{"compound": "Li2LaScTe4", "space_group": "P2/m, No. 10", "system": "fixed Li2LaYTe4 cell", "method": "DFT-PBEsol", "remark": "doubtful", "mean clamped-ion dielectric constant": 9.494, "isotropically averaged refractive index n(λ → ∞)": 3.081}
{"compound": "TaAsO5", "space_group": "P4/n, No. 85", "method": "DFT (LDA)", "mean clamped-ion dielectric constant": 4.357, "isotropically averaged refractive index n(λ → ∞)": 2.087, "ne − no": 0.031}
{"compound": "BaO4IBr", "space_group": "Aea2, No. 41", "method": "DFT-PBEsol", "mean clamped-ion dielectric constant": 4.059, "isotropically averaged refractive index n(λ → ∞)": 2.015}
{"compound": "Cd2ZnSe3", "space_group": "Cc, No. 9", "method": "DFT-PBEsol", "remark": "doubtful", "mean clamped-ion dielectric constant": 7.952, "isotropically averaged refractive index n(λ → ∞)": 2.820}
{"compound": "Sc2SiGeO7", "space_group": "Cm, No. 8", "method": "r2SCAN+D3(BJ)-ATM", "mean clamped-ion dielectric constant": 3.448, "isotropically averaged refractive index n(λ → ∞)": 1.857}
{"compound": "CsRbLiAlH6", "space_group": "P3m1, No. 156", "method": "DFT (LDA)", "mean clamped-ion dielectric constant": 3.443, "isotropically averaged refractive index n(λ → ∞)": 1.855, "ne − no": 0.029}
{"compound": "Cd2Zn4Se4STe", "space_group": "P1", "method": "DFT-r2SCAN", "mean clamped-ion dielectric constant": 6.429, "isotropically averaged refractive index n(λ → ∞)": 2.536}
{"compound": "Ac4N2O2BrCl", "space_group": "Cm, No. 8", "method": "DFT-PBEsol", "mean clamped-ion dielectric constant": 5.149, "isotropically averaged refractive index n(λ → ∞)": 2.269}
{"compound": "Rb2InBiBr4Cl2", "space_group": "P1, No. 1", "method": "DFT-PBEsol", "remark": "doubtful", "mean clamped-ion dielectric constant": 5.042, "isotropically averaged refractive index n(λ → ∞)": 2.245}
{"compound": "LaAuTe2", "space_group": "C2/m, No. 12", "method": "DFT-PBEsol", "remark": "doubtful", "mean clamped-ion dielectric constant": 14.79, "isotropically averaged refractive index n(λ → ∞)": 3.845}
{"compound": "Cd2GeO4", "space_group": "C2/m, No. 12", "system": "fixed Cd2HfO4 cell", "method": "DFT-PBEsol", "remark": "doubtful", "mean clamped-ion dielectric constant": 7.373, "isotropically averaged refractive index n(λ → ∞)": 2.715}
{"compound": "MgZn7S8", "space_group": "P3m1, No. 156", "method": "DFT-r2SCAN", "mean clamped-ion dielectric constant": 5.157, "isotropically averaged refractive index n(λ → ∞)": 2.271, "ne − no": 0.020}
{"compound": "Ge5SiN8", "space_group": "F-43m", "method": "DFT (LDA)", "mean clamped-ion dielectric constant": 6.485, "isotropically averaged refractive index n(λ → ∞)": 2.547, "ne − no": 0.000}
{"compound": "SbScO3", "space_group": "R3m", "method": "DFT-PBEsol", "mean clamped-ion dielectric constant": 4.862, "isotropically averaged refractive index n(λ → ∞)": 2.205, "ne − no": -0.128}
{"compound": "K2YBiS4", "space_group": "P2/m", "method": "r2SCAN+D3(BJ)-ATM", "mean clamped-ion dielectric constant": 5.471, "isotropically averaged refractive index n(λ → ∞)": 2.339}
{"compound": "3C-SiC", "space_group": "F-43m", "method": "AK13", "mean clamped-ion dielectric constant": 6.386, "isotropically averaged refractive index n(λ → ∞)": 2.527, "ne − no": 0.000, "experimental value": "electronic permittivity = 6.52, refractive index = 2.55 (3C); SiC (α (4H or 6H)): size of the birefringence = 0.043 (single crystal, at 589 nm)"}
{"compound": "CsYIn2Cl6", "space_group": "R3", "method": "DFT-r2SCAN", "mean clamped-ion dielectric constant": 3.119, "isotropically averaged refractive index n(λ → ∞)": 1.766, "ne − no": -0.033}
{"compound": "MgHgZn2Te3Se", "space_group": "Cm, No. 8", "method": "DFT-r2SCAN", "mean clamped-ion dielectric constant": 7.572, "isotropically averaged refractive index n(λ → ∞)": 2.752}
{"compound": "KRbZnSnTe4", "space_group": "I222, No. 23", "method": "DFT-PBEsol", "remark": "doubtful", "mean clamped-ion dielectric constant": 8.521, "isotropically averaged refractive index n(λ → ∞)": 2.919}
{"compound": "AgCd2InS4", "space_group": "I-42m, No. 121", "system": "(001) in-plane biaxial strain of -3%", "method": "DFT-r2SCAN", "remark": "doubtful", "mean clamped-ion dielectric constant": 6.049, "isotropically averaged refractive index n(λ → ∞)": 2.459}
{"compound": "Al4S4TeSe", "space_group": "Imm2", "method": "r2SCAN+D3(BJ)", "mean clamped-ion dielectric constant": 4.674, "isotropically averaged refractive index n(λ → ∞)": 2.162}
{"compound": "Ga2TaNbO8", "space_group": "P2, No. 3", "method": "AM05", "mean clamped-ion dielectric constant": 5.289, "isotropically averaged refractive index n(λ → ∞)": 2.300}
{"compound": "La2YTl3Se6", "space_group": "C2/m, No. 12", "method": "DFT-PBEsol", "mean clamped-ion dielectric constant": 8.329, "isotropically averaged refractive index n(λ → ∞)": 2.886}
{"compound": "Ca2BiNbO6", "space_group": "R-3", "method": "DFT (LDA)", "mean clamped-ion dielectric constant": 6.084, "isotropically averaged refractive index n(λ → ∞)": 2.467, "ne − no": -0.007}